Calculated properties

According to PBEsol+D3, Al4Se3S (Cm) (on the lattice of Ga4Se3S) has a theoretical lowest direct band-gap energy E_dir of 1.276 eV.

At the DFT (PBEsol) level, the potassium indium selenide KInSe2 (I-42d) shows a theoretical Eg of 1.27 eV. In the lab, KInSe2 (C2/c) shows a band gap of 2.71 eV (film, UV/visible spectroscopy).

At the DFT (PBEsol) level, the scandium titanium nitride ScTiN2 (P4/mmm) (ordered P4/mmm structure with 67% unlike-atom pairs) shows an electronic DOS in a window of about ±0.4 eV centered on the Fermi energy of 0.281 states/eV per atom and an E_rel (reference: P4/mmm ordering, 22% unlike pairs) of 4.248 meV atom⁻¹.

According to DFT (PBE), ordered Sn0.25Si0.25Ge0.5 (R3m) (-2% (0001) biaxial strain) has an electronic DOS in a window of about ±0.2 eV centered on the Fermi energy of 0.075 states/eV per atom, a strain energy of 8.904 meV atom⁻¹ and an average in-plane normal stress (+ tensile, − compressive) of -2.732 GPa.